DFT results

InSb (indium antimonide), film with its surfaces parallel to the (110) planes, roughly 9 Å in thickness, outermost Sb sites occupied by P | PBEsol+D3(BJ) | ionization energy: 4.8 eV
CaPd<sub>2</sub>Ge<sub>2</sub> (I4/mmm), (100) slab, 8.5 Å thick layer | DFT-PBEsol | work function Φ: 4.1 eV
Ge3As4 (P-43m), neutral Ge vacancy, 28-atom cell | PBE0@PBE | computed maximum gap around the Fermi energy: 1.314 eV | computed gap between the highest occupied and lowest unoccupied levels: 1.314 eV
hexagonal GST124 (R-3m) | MACE-MPA-0 (machine-learned potential) | mean atomic volume: 30 Å³/atom
TiO (titanium monoxide) (Pm-3m), N at the O position, 1 of 12 replaced | DFT-r2SCAN | D(E) averaged from about 0.4 eV below to about 0.4 eV above E<sub>F</sub>: 0.651 states/eV per atom
In<sub>2</sub>AlP<sub>2</sub>As (Imm2) | DFT-HSE06 | computed E<sub>g</sub>^dir: 1.680 eV
YAlN<sub>2</sub> (R-3m), (11-20) slab, 6.4 Å thick layer | DFT-HSE06 | ionization energy: 3.9 eV
xenotime-type scandium phosphate | DFT-PBEsol (remark: doubtful) | electron band mass: 2.41 m_e
Mo<sub>2</sub>C (dimolybdenum carbide) (Pbcn), W at the Mo position, dopant: W, 12.5% | AM05 | D(E) averaged from about 0.4 eV below to about 0.4 eV above E<sub>F</sub>: 0.535 states/eV per atom
MnP-type palladium monogermanide (Pnma), (010) slab, 7.1 Å thick layer | DFT-PBEsol | work function Φ: 4.6 eV
Li3AlGa2S6 (C2), sheet, 2 layers | PBE+D3(BJ) | computed E<sub>g</sub>^dir: 2.390 eV
CuPt-ordered Ga<sub>2</sub>PAs, neutral P vacancy defect, 28-atom supercell, referenced to the pure elements | PET-OMat-S (machine-learned potential) | E<sub>form</sub>: 2.0 eV
LiOH (lithium hydroxide) (P4/nmm), 2D form, number of layers: 3 | DFT-PBE | CBM depth below vacuum: 0.7 eV
FeBC (P6<sub>3</sub>mc), (10-10) slab, 7.1 Å thick layer | DFT-PBE | mean nearest-neighbor separation: 1.744 Å | geometric slab thickness excluding atomic radii: 6.203 Å | minimum nearest-neighbour distance: 1.507 Å
β-tin nitride, (0001) slab, 6.9 Å thick layer | RPBE (remark: doubtful: it includes the strain energy of another functional's geometry) | γ<sub>surf</sub>: 1.1 J/m2
Sn<sub>2</sub>Si<sub>3</sub>Ge<sub>5</sub> (Cm), neutral antisite Ge on the Si sublattice (site 1 of 2), 30-atom supercell, referenced to the pure elements | r2SCAN+rVV10 | E<sub>form</sub>: 0.0 eV
Hf<sub>2</sub>TiC<sub>3</sub> (P-3m1) | PET-MAD-S 1.6 (machine-learned potential) | elastic constant C<sub>44</sub>: 186.0 GPa | Voigt-Reuss-Hill Poisson ratio ν<sub>VRH</sub>: 0.184 | v<sub>L</sub> (polycrystal): 6.645 km/s | polycrystalline shear wave velocity: 4.135 km/s | Debye temperature derived from elastic moduli: 596.7 K
1T-nickel ditelluride, (10-10) slab, 13.3 Å thick layer | DFT-PBE | γ<sub>surf</sub>: 0.4 J/m2
NiAl2 (P-3m1), Cd substituting for Al, 5.56% Cd | DFT (LDA) | D(E) averaged from about 0.4 eV below to about 0.4 eV above E<sub>F</sub>: 0.442 states/eV per atom
NaS2 (I-42d), neutral Na vacancy (4-fold site), 24-atom cell | DFT-PBE | average outward displacement of the defect's nearest neighbors: 0.073 Å | greatest distance moved by any host atom: 0.325 Å
CoSi (cobalt monosilicide), film with its surfaces parallel to the (110) planes, roughly 10 Å in thickness, outermost Co sites occupied by Ir | WC | D(E) averaged from about 0.2 eV below to about 0.2 eV above E<sub>F</sub>: 0.478 states/eV per atom | near-E<sub>F</sub> spin polarization: 7.03 % | maximum site-projected spin moment: 0.633 Bohr magnetons
Al<sub>13</sub>Ge<sub>2</sub>P<sub>12</sub>As<sub>3</sub> (Cm), near configuration | DFT-PBE | a-axis lattice constant: 6.865 Å | b-axis length: 11.86 Å | cell parameter along the c axis: 16.09 Å | minimum Ge–Ge separation: 3.892 Å
CdCl2-type cadmium bromide, neutral Br interstitial, Br-rich limit, 36-atom supercell | PBE+D3(BJ) | E<sub>form</sub>: 1.5 eV
WGeSi (Cmcm), (001) slab, 4.6 Å thick layer | PW91 | work function Φ: 4.8 eV
MgZnO<sub>2</sub> (P3m1), (11-20) slab, 6.6 Å thick layer | DFT-HSE06 | CBM depth below vacuum: 3.1 eV
CrMo<sub>3</sub>C<sub>2</sub>N<sub>2</sub> (P-3m1), (11-20) slab, 5.7 Å thick layer | DFT-PBEsol (remark: doubtful) | γ<sub>surf</sub>: 3.2 J/m2
InGaSe<sub>2</sub> (P6<sub>3</sub>mc) | PBE+D3 (remark: doubtful: it includes the strain energy of another functional's geometry) | E<sub>form</sub>: -0.5 eV/atom
MoP (molybdenum phosphide) (P6<sub>3</sub>/mmc), (11-20) slab, 6.4 Å thick layer | DFT-PBEsol | computed E<sub>gap</sub>: 0.0 eV [experiment: bulk MoP (P-6m2): band gap 0 eV (a metal, no gap)]
Ti4AlGeC2 (P-6m2), neutral Al-on-Ge antisite, under -1.2% of biaxial strain in the (0001) plane (on the ordered crystal's own axes), 32-atom cell, from the pure elements | DFT (LDA) (remark: doubtful: it includes the strain energy of another functional's geometry) | E<sub>form</sub>: 0.4 eV
Sn<sub>3</sub>N<sub>2</sub>P<sub>2</sub> (P2<sub>1</sub>/m), C at the P position (5-fold site), 1 of 8 replaced | DFT-PBEsol | a-axis lattice constant: 8.049 Å | b-axis length: 3.877 Å | cell parameter along the c axis: 9.331 Å | mean dopant–neighbour distance over the 5 closest atoms: 2.371 Å | ΔV<sub>atom</sub>/V<sub>atom</sub>: -3.156 %
Fe<sub>2</sub>Pt<sub>8</sub>Co<sub>5</sub>Ni (I-42m) | EAM (force field) | bulk elastic modulus: 221 GPa
NiAl<sub>3</sub> (nickel trialuminide) (R-3m), (11-20) slab, 7.0 Å thick layer | vdW-DF-cx | work function Φ: 4.1 eV